Calculated properties

PET-OMat-S (machine-learned potential) run on tetragonal Co1 Fe2 Pd1 (space group No. 123), (110) face, 7.6 Å slab finished: surface energy = 1.99 J/m2
rev-vdW-DF2 run on tetragonal C2 Hf1 Ta1 (space group No. 123), N-for-C substitution (next to 2 Hf and 4 Ta), doped with 25% nitrogen finished: density of states within about 0.4 eV of the Fermi level = 0.287 states/eV per atom
HSE06@PBE run on orthorhombic germanium(II) selenide, 2D form, 1-layer finished: theoretical smallest direct gap = 1.617 eV [measured: GeSe (Pnma): smallest direct gap = 1.52 eV (nanostructure, 4 layers, diffuse reflectance)]
PET-OMAD-S+D3(BJ) (machine-learned potential) run on Cd3ZnSe4 (space group Cm) (remark: without LO-TO splitting) finished: highest zone-center phonon = 209 cm-1
HSEsol run on zinc-blende GaAs (space group F-43m), (110) surface, 4.0 Å film finished: ionization potential = 5.71 eV [measured: ionisation energy = 5.4 eV (single crystal, (110) face, cleaved surface, photoelectric yield spectra)]
rSCAN run on orthorhombic As3 Ga3 In2 N2 (space group No. 44), (100) face, 5.8 Å slab finished: work function = 4.77 eV
PET-OMat-S+D3(BJ) (machine-learned potential) run on trigonal Br1 Cl2 P3 Zn6 (space group No. 157) finished: highest zone-centre vibration of the computed cell = 402.4 cm⁻¹
PBE+D3(BJ) run on trigonal Hf1 Se4 Sn1 (space group No. 164), vanadium-for-Sn substitution, 1-in-4 replacement finished: lattice constant a = 3.746 Å, lattice constant c = 11.96 Å, mean distance from the doped site to its 6 nearest neighbours = 2.536 Å, change in volume per atom = -3.121 %
LDA run on orthorhombic Bi1 Ga1 Ni2 (space group No. 31), (100) face, 6.1 Å slab (remark: doubtful: it includes the strain energy of another functional's geometry) finished: surface energy = 1.31 J/m2
PBEsol run on hcp elemental lead (space group No. 194) finished: lattice constant a = 3.439 Å, lattice constant c = 5.832 Å, density = 11.52 g/cm³, mean distance to the nearest neighbour = 3.439 Å, shortest distance between two atoms = 3.439 Å [measured: a = 3.48, c = 5.59 Å (diffraction); Pb (cubic close-packed, Fm-3m): density = 11.3 g/cm³]
HSEsol run on monoclinic Cr1 S4 Ti1 (space group No. 10) finished: largest spin moment on one atom = 2.837 μB
r2SCAN run on monoclinic Hg6 Mg1 S6 Se2 Zn1 (space group No. 8) finished: electron effective mass = 0.05 m_e